{"formula": "Na2LiTlTe3", "sg": "P4/mmm", "xc": "PBE", "bulk elastic modulus [GPa]": 23}
{"formula": "In3Ga2P2As3", "sg": "R3m", "xc": "PET-OMAD-S (machine-learned potential)", "bulk elastic modulus [GPa]": 61}
{"formula": "Cd4Mg4Se3Te5", "sg": "Pm", "xc": "PET-OMat-S (machine-learned potential)", "bulk elastic modulus [GPa]": 38}
{"formula": "InAlO3", "sg": "R32", "xc": "SevenNet-l3i5+D3(BJ) (machine-learned potential)", "bulk elastic modulus [GPa]": 197}
{"formula": "Ga5PAs4", "sg": "R3m", "xc": "PET-MAD-S 1.6 (machine-learned potential)", "bulk elastic modulus [GPa]": 66}
{"formula": "Ge2CO2", "sg": "I-4m2", "xc": "PBE+D3", "bulk elastic modulus [GPa]": 60}
{"formula": "Cu6GaSn", "sg": "P-6m2", "xc": "PET-OMat-S (machine-learned potential)", "bulk elastic modulus [GPa]": 113}
{"formula": "Ag3Cr3Se2STe3", "sg": "Cm", "xc": "PET-OMat-S (machine-learned potential)", "bulk elastic modulus [GPa]": 55}
{"formula": "rock-salt TiC", "sg": "Fm-3m", "xc": "LDA", "bulk elastic modulus [GPa]": 291, "experimental value": "bulk modulus = 240 GPa"}
{"formula": "Ta3SiC4", "sg": "P-43m", "xc": "MACE-MPA-0 (machine-learned potential)", "bulk elastic modulus [GPa]": 177}
{"formula": "Li3Mg5", "sg": "Im-3m", "xc": "PBEsol", "bulk elastic modulus [GPa]": 29}
{"formula": "ZnAl3C3", "sg": "R3m", "xc": "PET-OMat-S (machine-learned potential)", "bulk elastic modulus [GPa]": 147}
{"formula": "Y3Fe2", "sg": "P63/m", "xc": "MACE-MPA-0 (machine-learned potential)", "bulk elastic modulus [GPa]": 58}
{"formula": "Ti4Co4SbAs3", "sg": "P-43m", "xc": "PBE", "bulk elastic modulus [GPa]": 155}
{"formula": "SrBi2O6", "sg": "P-31m", "xc": "SevenNet-l3i5 (machine-learned potential)", "bulk elastic modulus [GPa]": 67}
{"formula": "NbPt2Al3", "sg": "Pmc21", "xc": "PBE", "bulk elastic modulus [GPa]": 160}
{"formula": "AgCdAsS3", "sg": "Cc", "xc": "PET-OMat-S (machine-learned potential)", "bulk elastic modulus [GPa]": 27}
{"formula": "TiGeN2O", "sg": "Cm", "xc": "MACE-MPA-0 (machine-learned potential)", "bulk elastic modulus [GPa]": 80}
{"formula": "WVO4", "sg": "Cmmm", "xc": "PET-OMat-S (machine-learned potential)", "remark": "doubtful: it relaxed to a cell whose proportions differ from the given one's by over 8%", "bulk elastic modulus [GPa]": 211}
{"formula": "Fe2CoNiB4", "sg": "Pm", "xc": "SevenNet-l3i5 (machine-learned potential)", "bulk elastic modulus [GPa]": 231}
{"formula": "LiLa5Si4", "sg": "Amm2", "xc": "MACE-MPA-0 (machine-learned potential)", "bulk elastic modulus [GPa]": 52}
{"formula": "LiSr3AsO6", "sg": "R-3c", "xc": "PBEsol", "bulk elastic modulus [GPa]": 109}
{"formula": "Zr4C3N", "sg": "Pm-3m", "xc": "PET-OMAD-S (machine-learned potential)", "bulk elastic modulus [GPa]": 221}
{"formula": "In3SbAs2", "sg": "Cmc21", "xc": "MACE-MPA-0 (machine-learned potential)", "bulk elastic modulus [GPa]": 46}
{"formula": "Li2NbBiO6", "sg": "R-3", "xc": "PBEsol", "bulk elastic modulus [GPa]": 127}
{"formula": "PbGeO4", "sg": "Pmn21", "xc": "MACE-MPA-0 (machine-learned potential)", "bulk elastic modulus [GPa]": 146}
{"formula": "Au6CdZrS6", "sg": "R3", "xc": "MACE-MPA-0+D3(BJ) (machine-learned potential)", "bulk elastic modulus [GPa]": 32}
{"formula": "MnCdV2O7", "sg": "C2", "xc": "CHGNet 0.3.0 (machine-learned potential)", "remark": "not the ground state", "bulk elastic modulus [GPa]": 73}
{"formula": "W", "sg": "Im-3m", "xc": "PET-OMat-S (machine-learned potential)", "bulk elastic modulus [GPa]": 293, "experimental value": "bulk modulus = 311 GPa (bcc)"}
{"formula": "Hf3TiC4", "sg": "Cmmm", "xc": "PET-OMAD-S (machine-learned potential)", "bulk elastic modulus [GPa]": 234}
{"formula": "TiNbC2", "sg": "P4/mmm", "xc": "MACE-MPA-0 (machine-learned potential)", "bulk elastic modulus [GPa]": 295}
{"formula": "D03 FeCo3", "xc": "MEAM (force field)", "bulk elastic modulus [GPa]": 214}